Within DFT (r2SCAN), AlNbTa₆ (Pm3̄) is found to have a mean atomic volume of 17.9 Å3/atom.
Zr₂O₂TeS (P4mm) was studied in DFT (r2SCAN), where its mean atomic volume equals 18.1 Å3/atom.
Within optB86b-vdW, CuLi (R3̄m) is found to have a mean atomic volume of 12.6 Å3/atom.
Measurements on ZrTe3 (P21/m) find a volume of 28.95 Å³/atom (293 K, diffraction). Within optB86b-vdW, ZrTe3 (P21/m) is found to have a mean atomic volume of 29.1 Å3/atom.
ZnBeSi2O6 (R-3) was studied in r2SCAN+rVV10, where its mean atomic volume equals 12.6 Å3/atom.
Within r2SCAN+rVV10, PbCsClF₂ (Cm) is found to have a mean atomic volume of 26.8 Å3/atom.
In the lab, SnCsF3 (P21/c) shows a volume of 22.72 Å³/atom (296 K, diffraction). Within r2SCAN+rVV10, SnCsF₃ (Cmcm) is found to have a mean atomic volume of 22.8 Å3/atom.
Within DFT (r2SCAN), ordered Sr₀.₂₅Ca₀.₇₅N (Cm) is found to have a mean atomic volume of 18.7 Å3/atom.
When BiF3 (Fm-3m) is measured, the volume is 12.10 Å³/atom (295 K, diffraction). cubic BiF₃ was studied in DFT (PBE), where its mean atomic volume equals 12.1 Å3/atom.
SnP2S6 (Pnn2) was studied in r2SCAN+rVV10, where its mean atomic volume equals 22.0 Å3/atom.
TbLi₂N₂ (I4/mmm) was studied in DFT (r2SCAN), where its mean atomic volume equals 10.3 Å3/atom.
Within DFT (PBE), ThLaH₈ (P4/mmm) is found to have a mean atomic volume of 8.8 Å3/atom.
AuCrGeS4 (P2/m) was studied in DFT (r2SCAN), where its mean atomic volume equals 21.5 Å3/atom.
Al₂Lu₃F₁₅ (R3̄c) was studied in DFT (r2SCAN), where its mean atomic volume equals 14.7 Å3/atom.
Li₃S (P6₃/m) was studied in DFT (r2SCAN), where its mean atomic volume equals 15.2 Å3/atom.
Ga₃Re (Cmmm) was studied in DFT (PBE), where its mean atomic volume equals 19.0 Å3/atom.
MoI₂F₆ (Fmm2) was studied in optB86b-vdW, where its mean atomic volume equals 20.9 Å3/atom.
TcP (P-6m2) was studied in DFT (r2SCAN), where its mean atomic volume equals 14.0 Å3/atom.
Cu₂SiSe₄ (I4̄) was studied in DFT (r2SCAN), where its mean atomic volume equals 21.8 Å3/atom.
Within r2SCAN+rVV10, LuIn5P6S24 (C2) (no spin) is found to have a mean atomic volume of 24.2 Å3/atom.
ZrGa (I41/amd) was studied in DFT (r2SCAN), where its mean atomic volume equals 23.4 Å3/atom.
Experiment gives InTlTe2 (I4/mcm) a volume of 32.28 Å³/atom (diffraction). TlSe-type InTlTe₂ was studied in r2SCAN+rVV10, where its mean atomic volume equals 33.0 Å3/atom.
Al₆Au₂Pd (Immm) was studied in DFT (r2SCAN), where its mean atomic volume equals 17.8 Å3/atom.
Within DFT (r2SCAN), GaMgBa (P4/nmm) is found to have a mean atomic volume of 30.6 Å3/atom.